cubic Sr$_{3}$ZnO [Pm$\bar{3}$m, No. 221], on the lattice of Ca3ZnO by r2SCAN => mean distance to the nearest neighbour 2.601 Å, mean distance from the Sr site to its 2 nearest neighbours 2.402 Å
trigonal SrRh$_{2}$P$_{2}$ [P3$_{2}$21, No. 154] by r2SCAN (remark: without LO-TO splitting) => highest zone-center phonon 447 cm⁻¹
tetragonal Zr$_{3}$Sc$_{3}$Ru$_{2}$Rh$_{4}$ [I4/mmm, No. 139] by HSE06 => calculated band gap 0.0 eV
orthorhombic Cu$_{6}$SnWSe$_{4}$S$_{4}$ [Imm2, No. 44] by optB88-vdW => formation energy -0.4 eV per atom
Ba2RuZnN [P4/mmm] by SevenNet-l3i5 (machine-learned potential) (remark: doubtful: it relaxed to a cell whose proportions differ from the given one's by over 8%) => elastic constant C44 11.62 GPa, Poisson's ratio (Hill average) 0.325, longitudinal speed of sound in a polycrystal 3.713 km/s, transverse speed of sound in a polycrystal 1.889 km/s, elastic Debye temperature 213.8 K
orthorhombic Ta$_{5}$Mo$_{3}$ [Cmmm, No. 65] by MS0 => density of states within about 0.2 eV of the Fermi level 0.822 states/eV per atom
PtTe [Cmcm] by HSE06 => volume 22 Å³ per atom; vs experiment: PtTe (P63/mmc): volume = 19.93 Å³/atom (diffraction)
monoclinic InGa$_{2}$AlSb$_{2}$As$_{2}$ [Cm, No. 8], -1% uniaxial strain along [001] by PBEsol => lowest optical phonon at the zone centre (negative if imaginary) 43.03 cm⁻¹